How well do first-principles methods describe BaFe2S3 (Cmcm)?

### Band gap
| source | value | notes |
|---|---|---|
| PW91 | 0.00 eV | calculated |
| SCAN | 0.00 eV | calculated |
| r²SCAN | 0.00 eV | calculated |
| LDA | 0.00 eV | calculated |
| HSE | 2.11 eV | calculated |
| AM05 | 0.00 eV | calculated |
| r2SCAN+rVV10 | 0.94 eV | calculated |
| GGA-PBE | 0.00 eV | calculated |
| GGA-PBEsol | 0.00 eV | calculated |
| lab | 0.16 eV | Arrhenius fit of resistivity |

### Volume
| source | value | notes |
|---|---|---|
| GGA-PBEsol | 18.98 Å³/atom | calculated |
| r²SCAN | 22.57 Å³/atom | calculated |
| SevenNet-l3i5 (machine-learned potential) | 20.25 Å³/atom | calculated |
| GGA-PBE | 20.14 Å³/atom | calculated |
| r2SCAN+rVV10 | 21.88 Å³/atom | calculated |
| CHGNet 0.3.0 (machine-learned potential) | 20.87 Å³/atom | calculated |
| PET-OMat-S (machine-learned potential) | 21.02 Å³/atom | calculated |
| PET-MAD-S 1.6 (machine-learned potential) | 19.85 Å³/atom | calculated |
| MACE-MPA-0 (machine-learned potential) | 20.44 Å³/atom | calculated |
| SevenNet-0 (machine-learned potential) | 20.13 Å³/atom | calculated |
| lab | 21.70 Å³/atom | diffraction |